Simulation summary

orthorhombic CrIrS [Cmcm]
functional: HSE06+D3(BJ)
lowest zone-center optical phonon frequency (negative if imaginary): 126.4 1/cm

Ba2AgCuTe2F2 [P-4m2], at 4 GPa
functional: r2SCAN+D3(BJ)-ATM
lowest zone-center optical phonon frequency (negative if imaginary): 18.49 1/cm
one-third of the trace of the high-frequency dielectric tensor: 6.132
directionally averaged long-wavelength refractive index: 2.476

hexagonal BaO (barium monoxide) [P6₃mc]
functional: r2SCAN
lowest zone-center optical phonon frequency (negative if imaginary): 42.21 1/cm
one-third of the trace of the high-frequency dielectric tensor: 3.626
directionally averaged long-wavelength refractive index: 1.904
Δn (n_e − n_o): 0.029
measured: BaO (Fm-3m): electronic permittivity 3.83; BaO (rock-salt, Fm-3m): refractive index 1.98 (at 589 nm)

tetragonal PdAuAgCu [I4̄m2]
functional: PBEsol
lowest zone-center optical phonon frequency (negative if imaginary): 116.3 1/cm

rhombohedral GaGeSb₂ [R3̄m]
functional: r2SCAN
lowest zone-center optical phonon frequency (negative if imaginary): 82.47 1/cm

WTiSi2 [P4mm]
functional: PBEsol
lowest zone-center optical phonon frequency (negative if imaginary): 190.3 1/cm
phonon-limited in-plane resistivity ρ_ab at 300 K: 11.28 micro-ohm cm
phonon contribution to the c-axis resistivity at 300 K: 27.07 micro-ohm cm
electron-phonon coupling constant λ: 0.366
electron mean free path (EMFP) at 300 K: 8.352 nm

tetragonal Mg₂LiInS₄ [I4̄2m]
functional: r2SCAN+D4
lowest zone-center optical phonon frequency (negative if imaginary): 107.1 1/cm
one-third of the trace of the high-frequency dielectric tensor: 4.167
directionally averaged long-wavelength refractive index: 2.041
Δn (n_e − n_o): 0.026

trigonal ordered HfS₀.₅Se₁.₅ [P3̄m1]
functional: rVV10
lowest zone-center optical phonon frequency (negative if imaginary): 51.84 1/cm